monazite CePO4 | optB88-vdW | mean atomic volume 13 Å³/atom; vs measured: volume = 12.37 Å³/atom (diffraction)
tetragonal TbPO4 (space group #141) | revPBE+D3 | mean atomic volume 12 Å³/atom; vs measured: volume = 12.18 Å³/atom (diffraction)
A15 V3Ge (space group #223) | SCAN | mean atomic volume 13 Å³/atom; vs measured: volume = 13.69 Å³/atom (diffraction)
KEuSiS4 (space group P21) | revPBE+D3 | mean atomic volume 24 Å³/atom; vs measured: volume = 24.64 Å³/atom (170 K, diffraction)
YB6 (space group Pm-3m) | r2SCANh | mean atomic volume 10 Å³/atom
B11 TiAu (space group #129) | SCAN | mean atomic volume 17 Å³/atom; vs measured: TiAu (Pm-3m): volume = 17.23 Å³/atom (diffraction)
1T-TiS2 | PET-OMATPES (a learned potential that was trained on r2SCAN), at its own relaxed structure and not DFT's | mean atomic volume 20 Å³/atom; vs measured: volume = 18.96 Å³/atom (diffraction)
hcp Ho (space group #194) | vdW-DF2 | mean atomic volume 33 Å³/atom; vs measured: volume = 31.12 Å³/atom (diffraction)